{"formula": "tetragonal In2GeS(110)", "sg": "I-42d, No. 122", "case": "8.5 Å thick layer", "xc": "r2SCAN", "electron affinity χ [eV]": 3.9}
{"formula": "monoclinic Pt2Ni5Al7", "sg": "P2/m, No. 10", "xc": "r2SCAN", "average DOS within approximately ±0.4 eV of the Fermi level [states/eV per atom]": 0.385}
{"formula": "tetragonal CoPd3(110)", "sg": "P4/mmm, No. 123", "case": "5.7 Å thick layer", "xc": "HSE12s", "calculated band-gap energy [eV]": 0.0}
{"formula": "trigonal In2GaAl3As6", "sg": "P3m1, No. 156", "case": "As_i⁰ defect, 36-atom cell, chemical potentials of the pure elements", "xc": "PBEsol", "defect formation enthalpy ΔHf [eV]": 2.6}
{"formula": "SrAuIn3", "sg": "Fmm2", "xc": "r2SCAN", "lattice constant a [angstrom]": 6.490, "cell parameter along the b axis [angstrom]": 6.515, "c-axis lattice parameter [angstrom]": 12.48, "crystallographic density Dx [g/cm³]": 7.917, "mean distance to the closest neighbouring atom [angstrom]": 2.906, "mean nearest-neighbour (NN) distance of strontium for a coordination number of 16 [angstrom]": 3.699}
{"formula": "CuSO4", "case": "V_Cu⁰ defect in a sheet, 24-atom cell, chemical potentials of the pure elements", "xc": "HSE06", "remark": "doubtful: it includes the strain energy of another functional's geometry", "defect formation enthalpy ΔHf [eV]": 3.9}
{"formula": "BaRhCu2", "sg": "R3m", "case": "(11-20) surface, 8.6 Å film", "xc": "PET-OMat-S (machine-learned potential)", "surface formation energy [J m⁻²]": 0.9}
{"formula": "monoclinic MgPb4Se5", "sg": "C2/m, No. 12", "xc": "DD-RSH-CAM", "calculated maximum bandgap in the neighbourhood of the Fermi energy [eV]": 0.664, "calculated highest occupied to lowest unoccupied eigenvalue gap [eV]": 0.664}
{"formula": "Cu2ZnSiS2Se2", "sg": "Fmm2", "case": "B substituting for Si, 1 in 4", "xc": "r2SCAN", "energy of substitution [eV]": 1.2}
{"formula": "monoclinic ordered Sc2S0.5Te2.5(100)", "sg": "C2/m, No. 12", "case": "8.4 Å thick layer", "xc": "LDA", "remark": "doubtful: it includes the strain energy of another functional's geometry", "surface formation energy [J m⁻²]": 0.3}
{"formula": "hexagonal Mg6ZnIn2(10-10)", "sg": "P-62m, No. 189", "case": "21.0 Å thick layer", "xc": "r2SCAN+rVV10", "remark": "doubtful", "average DOS within approximately ±0.2 eV of the Fermi level [states/eV per atom]": 0.372}
{"formula": "1T-PtS2", "sg": "P-3m1, No. 164", "case": "Zn_Pt defect, 1-in-9 replacement", "experiment": "undoped PtS2 (P-3m1): band gap 0.7 eV (powder, quoted from Hulliger)", "xc": "HSE06", "remark": "doubtful", "calculated maximum bandgap in the neighbourhood of the Fermi energy [eV]": 0.755, "M_tot per cell [μ_B]": 0.250, "maximum local spin moment [μ_B]": 0.017}